Simulation summary

formula	symmetry	functional	result	experimental value
C16H10ClN3O2Zn	#11	r²SCAN with spin–orbit coupling	spin-orbit-induced spin splitting in the valence band 0.00 meV; valence-band linear Rashba/Dresselhaus spin-splitting coefficient 0.00 eV Å; CB spin splitting 0.00 meV; linear spin-splitting coefficient of the conduction band 0.00 eV Å	-
Hf4AlSi	#97	r²SCAN	Al–Si nearest-neighbor distance 2.61 Å; Hf–Al nearest-neighbor distance 2.84 Å	-
EuLu2F8	#12	r²SCAN	DOS effective mass md* of the conduction band 0.37 m₀; effective density of states in the conduction band at 300 K 5.6e+18 cm^-3; energy separation to the next conduction band of the same spin 0.91 eV; separation between the spin-up and spin-down conduction band minima 0.17 eV; energy separation to the next valence band of the same spin 0.00 eV	-
ScMg2Pd2Zn2	#12	r²SCAN	colour parameter L* 85; CIE a* 1; CIELAB yellow-blue coordinate b* 8; CIELAB chroma 8	-
Ca2IrZn	#38	r²SCAN	hyperbolic bandwidth 0.00 eV; ⟨ε2^inter⟩ (800–2500 nm) 23	-
C10H24Br6Ga2P2	P-1	r²SCAN+rVV10	average Ga Bader charge 1.28 e; average C Bader charge -0.40 e; average P Bader charge 1.72 e; average H Bader charge 0.05 e; average Br Bader charge -0.54 e	-
Fe2CoPdN	#123	r²SCAN	principal EFG component Vzz at the Fe site -4.91 ×10²¹ V/m²; EFG asymmetry parameter η at the Fe site 0.44; principal EFG component Vzz at the Co site -3.86 ×10²¹ V/m²; EFG asymmetry parameter η at the Co site 0.00; magnitude of the Co quadrupole coupling constant 39.2 MHz; highest Co NQR frequency 8.40 MHz	-
AuZnIn	F-43m	r²SCAN	interband imaginary permittivity ε″ at 0.5 eV 24; interband imaginary permittivity ε″ at 0.75 eV 24; interband imaginary permittivity ε″ at 1 eV 24; interband imaginary permittivity ε″ at 1.25 eV 23; interband imaginary permittivity ε″ at 1.5 eV 15; interband imaginary permittivity ε″ at 2 eV 7.8	-
Mg4RhCu	#97	r²SCAN	calculated band-gap energy 0.00 eV	-
K2LaPmTe4	#10	r²SCAN+rVV10 shifted to the HSE06 gap	n∞ 2.48; ε∞ 6.17; real part of the complex refractive index at 589 nm 2.81; birefringence Δn at long wavelengths 0.172; optical anisotropy Δn (589 nm) 0.314; absorption threshold for vertical transitions at α = 1 μm⁻¹ 2.63 eV	-
HfZrZn2	#225	r²SCAN	interband imaginary permittivity ε″ at 0.5 eV 47; interband imaginary permittivity ε″ at 0.75 eV 41; interband imaginary permittivity ε″ at 1 eV 29; interband imaginary permittivity ε″ at 1.25 eV 24; interband imaginary permittivity ε″ at 1.5 eV 26; interband imaginary permittivity ε″ at 2 eV 28	-
Ba(PF6)F	#2	r²SCAN shifted to the HSE06 gap	n∞ 1.45; ε∞ 2.11; real part of the complex refractive index at 589 nm 1.46; birefringence Δn at long wavelengths 0.027; optical anisotropy Δn (589 nm) 0.028; νd 120	-
half-Heusler TiNiSn	-	r²SCAN	Pugh's ratio B/G 1.79; longitudinal speed of sound 5.74 km/s; transverse sound velocity 3.25 km/s; mean sound velocity vm 3.61 km/s; θD 417 K; lower limit of lattice thermal conductivity 1.0 W/m·K	Debye temperature 417 K (calorimetric, low-temperature specific heat)
KC6OF5·2H2O	#15	r²SCAN+rVV10	Pugh's ratio B/G 3.56; longitudinal speed of sound 3.91 km/s; transverse sound velocity 1.77 km/s; mean sound velocity vm 1.99 km/s; θD 267 K; lower limit of lattice thermal conductivity 0.84 W/m·K	-
CaAl2Si3O10·3H2O	#9	r²SCAN	electron occupation of the 2p subshell per oxygen atom 5.2; centroid of the occupied O 2p PDOS (E_VBM = 0) -2.42 eV	-
Ga6AlSn	#123	r²SCAN	worst-axis ρ0λ 9.10 ×10⁻¹⁶ Ω m²	-